r2SCAN meta-GGA gives MgGa2Se2Te2 (C2, monoclinic) ((100)-plane biaxial strain: +1%) a cell length a of 8.360 Å, a b of 11.34 Å, a cell length c of 6.002 Å, a density of 4.654 g/cm³, a mean nearest-neighbor separation of 2.518 Å and a shortest Mg–X distance (X in the first shell) of 2.610 Å.
optB88-vdW predicts that Pb4Se3S (Cm, monoclinic) has a calculated band-gap energy of 0.85 eV.
DFT (PBEsol) predicts that SrAlPd2Ga (I-4m2, tetragonal) has an intrinsic resistivity at 300 K of 12.6 μΩ cm.
DFT (PBEsol) predicts that cubic InN has a volume per atom of 15.5 Å³/atom. Measurements on InN (P63mc) find a volume of 15.39 Å³/atom (diffraction).
AM05+SOC gives RaCd2Sb2 (P-3m1) a density of states within about 0.2 eV of the Fermi energy of 0.043 states/eV per atom.
DFT-LDA gives V2FeW (P4/mmm, tetragonal) a density of states within about 0.4 eV of the Fermi energy of 0.907 states/eV per atom and an alloy formation enthalpy from the Pm-3m parent compounds VW and VFe of 30.18 meV per atom.
rSCAN gives Al2S2Se (Imm2, orthorhombic) (remark: doubtful: it includes the strain energy of another functional's geometry) an E_f of -1.18 eV/atom.
DD-RSH-CAM predicts that beta-Si3N4 has a calculated band-gap energy of 7.00 eV. Experimentally, Si3N4 (amorphous) has a band gap of 5.0 eV (approximate value).
HSEsol gives YTaAs (I4/mmm) (+2.25% biaxial strain in the (001) plane) a minimum optical phonon frequency ω_min at the Γ point (imaginary modes negative) of 123.1 cm⁻¹.
DFT (PBEsol) predicts that Zr2Si3C5 (Imm2) (on the lattice of Ti2Si3C5) has a mean nearest-neighbor separation of 1.887 Å and a mean distance d_avg of the 4 nearest atoms from the Zr site of 2.109 Å.
r2SCAN meta-GGA gives KBa2BiO5 (Immm, orthorhombic) ((010)-plane biaxial strain: -1%) a direction-averaged optical dielectric constant of 3.909 and a zero-frequency electronic refractive index (directional average) of 1.977.
DFT (PBEsol) gives Ti3TaIn2 (P4/mmm, tetragonal) (pressurized to 10 GPa) (remark: without LO-TO splitting) a maximum zone-center phonon frequency (no LO-TO splitting) of 274 cm⁻¹.
HSE06 hybrid DFT predicts that YRh2NiB (P4/mmm, tetragonal) has a B_0 of 188 GPa.
DFT-LDA gives Ga2Se2Te (I4_1md, tetragonal) a volume per atom of 27.5 Å³/atom. When it is measured, the volume is 28.26 Å³/atom (diffraction).
PET-OMat-S (machine-learned potential) predicts that AgCuSn2 (P4/mmm, tetragonal) has a minimum optical phonon frequency ω_min at the Γ point (imaginary modes negative) of 26.76 cm⁻¹.
DFT (PBEsol) gives Ag2CaPbCl6 (R3, rhombohedral) a low-frequency dielectric constant of 11.3.
DFT (PBEsol) predicts that Mn2CoZn (P4mm, tetragonal) (pressurized to 2.5 GPa) (remark: doubtful) has a net magnetic moment μ of 0.36 Bohr magnetons per atom.
BEEF-vdW predicts that LiIrTe2 (R-3m, rhombohedral) has an elastic Debye temperature θ_D of 187.2 K.
DFT (PBEsol) predicts that WTiRu2C4 (Pmm2, orthorhombic) has an intrinsic resistivity at 300 K of 22.1 μΩ cm.
DFT (PBEsol) gives CsIrSe2 (R-3m, rhombohedral) (remark: without LO-TO splitting) a maximum zone-center phonon frequency (no LO-TO splitting) of 218 cm⁻¹.
r2SCAN meta-GGA predicts that KCaClBr2 (Cmcm) has a volume per atom of 30.7 Å³/atom.
DFT-LDA gives LiYPdGe (F-43m, cubic) an E_f of -0.81 eV/atom.
HSE06 hybrid DFT gives HfTiAu2 (P4mm) (remark: without LO-TO splitting) a maximum zone-center phonon frequency (no LO-TO splitting) of 260 cm⁻¹.
SevenNet-l3i5 (machine-learned potential) gives K2AgOI (P4/mmm, tetragonal) a minimum optical phonon frequency ω_min at the Γ point (imaginary modes negative) of 39.69 cm⁻¹.